{"formula": "Cs2Au3Bi5", "sg": "Ibam", "xc": "r²SCAN+rVV10", "magnetic moment [μB/atom]": 0.0}
{"formula": "Zn₃Ni₃₆RhO₄₀", "sg": "#2", "xc": "r²SCANh", "formation energy [eV/atom]": -1.4}
{"formula": "MgFeGe", "sg": "#129", "xc": "r2SCAN meta-GGA", "density [g/cm³]": 5.28, "energy above competing phases [meV/atom]": 43, "cohesive energy [eV/atom]": 3.58, "states at Fermi level [per eV per atom]": 0.41}
{"formula": "Mg2Cu", "sg": "Fddd", "xc": "r2SCAN meta-GGA", "formation energy [eV/atom]": -0.1, "measured": "formation enthalpy = -26.4 kJ/mol (powder, solution calorimetry in liquid tin)"}
{"formula": "Nb₂Cr₄Si₅", "sg": "#72", "xc": "r2SCAN meta-GGA", "bulk modulus [GPa]": 167}
{"formula": "ordered Hf₀.₈₇₅Zr₀.₁₂₅O₂", "sg": "#119", "xc": "r2SCAN meta-GGA", "electronic permittivity by r2SCAN": 4.77}
{"formula": "Na₃GdI₆", "sg": "#5", "xc": "r²SCAN+rVV10", "bulk modulus [GPa]": 13}
{"formula": "ordered Mg₀.₅Cd₀.₅TiO₃", "sg": "#146", "xc": "G0W0 with spin-orbit coupling", "theoretical band gap [eV]": 5.3}
{"formula": "ordered Sr₀.₂₅Ca₀.₇₅O", "sg": "#12", "xc": "r2SCAN meta-GGA", "volume [Å³/atom]": 15}
{"formula": "NbWS₄", "sg": "#6", "xc": "r²SCAN+D4", "exfoliation energy [meV/Å²]": 21.3, "exfoliation energy without the dispersion term [meV/Å²]": 5.79}
{"formula": "MnPt₅Sb", "sg": "#123", "case": "neutral Mn vacancy, at the Mn-rich extreme", "xc": "r2SCAN meta-GGA", "formation energy [eV]": 3.0}
{"formula": "VO(PO4)", "sg": "P4/nmm", "xc": "r2SCAN meta-GGA", "volume [Å³/atom]": 12, "measured": "VO(PO4) (Pnma): volume = 11.87 Å³/atom (diffraction)"}